First-principles data

Calculations on CuIn3Sb2Se2 (P-4m2) with r2SCAN+rVV10 yield a density ρ of 5.76 g cm⁻³, an E_hull (compound itself excluded from the hull) of 56 meV atom⁻¹ and a cohesion energy of 3.20 eV atom⁻¹.
With r2SCAN+rVV10, we obtain for tetragonal AgBr2Cu (P-4m2) a ΔH_f of -0.33 eV atom⁻¹.
Calculations on FeNb2O6 (P1) (element: Li) with r2SCAN+U yield a computed energy gap E_g of the lithium-filled host of 0.00 eV.
Calculations on YNiO3 (Pnma) with PBE yield an incompressibility of 178 GPa.
With r2SCAN+rVV10, we obtain for rhombohedral CuO2Sm (R-3m) (remark: 4f moments left out) a total magnetic moment per atom of 0.00 μB per atom.
Calculations on orthorhombic AuMnPd (Cmmm) with r2SCAN yield a density ρ of 12.63 g cm⁻³, an E_hull (compound itself excluded from the hull) of 16 meV atom⁻¹, a cohesion energy of 3.98 eV atom⁻¹ and a DOS at E_F of 0.20 per eV per atom.
With r2SCAN+rVV10, we obtain for cubic CsNa2Sb (Fm-3m) a density ρ of 3.90 g cm⁻³, an E_hull (compound itself excluded from the hull) of 38 meV atom⁻¹ and a cohesion energy of 1.99 eV atom⁻¹.
Calculations on monoclinic FeNaO6Pb2 (Pm) with r2SCAN+U yield a density ρ of 7.25 g cm⁻³ and an E_hull (compound itself excluded from the hull) of 56 meV atom⁻¹.
Calculations on monoclinic ordered LaI2.25Br0.75 (Pm) with r2SCAN+rVV10 yield an average volume per atom of 37.1 Å^3/atom.
Calculations on rhombohedral B2Ba2CdO6 (R-3m) with HSE06 yield a computed E_g of 4.96 eV.
With r2SCAN with spin-orbit coupling, we obtain for rhombohedral Au3Bi2CsRb2 (R-3m) (temperature: 300, doping: 20) a conductivity effective mass at an electron concentration of 10²⁰ cm⁻³ and 300 K of 0.35 m_0, a maximum n-type power factor at room temperature (τ = 10 fs) of 2.5 μW/(cm K²), an n-type PF_max (best axis, 300 K, τ = 10 fs) of 3.2 μW/(cm K²), a conductivity effective mass at a hole concentration of 10²⁰ cm⁻³ and 300 K of 0.78 m_0, a p-type power factor maximised over carrier concentration at room temperature for a 10 fs scattering time of 18.7 μW/(cm K²) and a (S²σ)_max for hole doping along the highest-PF axis (CRTA, τ = 10 fs, T = 300 K) of 20.8 μW/(cm K²).
With r2SCAN+rVV10, we obtain for monoclinic F6K3Y (P2_1/c) a total magnetic moment per atom of 0.00 μB per atom.
Calculations on tetragonal F3K3O2Tc (P4/mmm) with r2SCAN yield a ΔH_f of -2.46 eV atom⁻¹.
With PBE, we obtain for hexagonal SnTc2U (P6_3/mmc) a density ρ of 11.34 g cm⁻³, a cohesion energy of 5.92 eV atom⁻¹ and a DOS at E_F of 1.08 per eV per atom.
Calculations on triclinic CuMnO3 (P-1) with r2SCAN yield a ΔH_f of -1.50 eV atom⁻¹.
Calculations on rhombohedral B2Ba2MgO6 (R-3m) with DD-r2SCANH with spin-orbit coupling yield a computed E_g of 8.33 eV.
With HSE06, we obtain for rhombohedral Cu3NaTe2 (R-3m) a computed E_g of 1.14 eV.
With HSEsol, we obtain for trigonal PRbSe3 (P3_121) an average volume per atom of 30.1 Å^3/atom. Experimentally, PRbSe3 (P3121) has a volume of 29.22 Å³/atom (100 K, diffraction).
Calculations on rhombohedral CCaO3 (R32) with PBE yield a computed smallest direct gap of 5.44 eV.
Calculations on tetragonal AgCl4Cs2 (P4/mmm) with r2SCAN+rVV10 yield a density ρ of 3.30 g cm⁻³, an E_hull (compound itself excluded from the hull) of 75 meV atom⁻¹ and a cohesion energy of 3.03 eV atom⁻¹.
Calculations on hexagonal CuScSn (P6_3mc) with PBE yield an average volume per atom of 19.4 Å^3/atom.
With r2SCAN, we obtain for monoclinic Cs2H6RuTe (Cm) a ΔH_f of -0.24 eV atom⁻¹.
Calculations on tetragonal Cs2F5Ni (P4/mmm) with r2SCAN+U yield a total magnetic moment per atom of 0.00 μB per atom.
Calculations on LiFeTe2 (I-42d) with r2SCAN yield a ΔH_f of -0.46 eV atom⁻¹.
With r2SCAN, we obtain for orthorhombic Fe3RuSi4 (Cmmm) a total magnetic moment per atom of 0.00 μB per atom.
Calculations on monoclinic AgCl6V (C2/c) with HSE06 yield a computed E_g of 1.49 eV.
Calculations on monoclinic CrLiMnO4 (P2/m) with r2SCAN+U yield a maximum on-site magnetic moment of 2.62 μ_B, a μ_0M_s of 0.00 T and a FM stabilisation energy against the most favourable competing order of -3 meV per magnetic atom.
With r2SCAN, we obtain for trigonal RaSn2 (P-3m1) a total magnetic moment per atom of 0.00 μB per atom.
Calculations on tetragonal F6SiTl2Xe (I4/mmm) with r2SCAN yield a density ρ of 5.85 g cm⁻³, an E_hull (compound itself excluded from the hull) of 46 meV atom⁻¹ and a cohesion energy of 3.96 eV atom⁻¹.
Calculations on Lu3O4Br (Cmcm) with PBE yield an average volume per atom of 16.6 Å^3/atom.
Calculations on cubic Ca3Cl3P (Pm-3m) with r2SCAN yield an average volume per atom of 26.2 Å^3/atom. As measured, it has a volume of 26.22 Å³/atom (diffraction).
With r2SCAN+rVV10, we obtain for cubic Li3Sb4Y3 (I-43d) a total magnetic moment per atom of 0.00 μB per atom.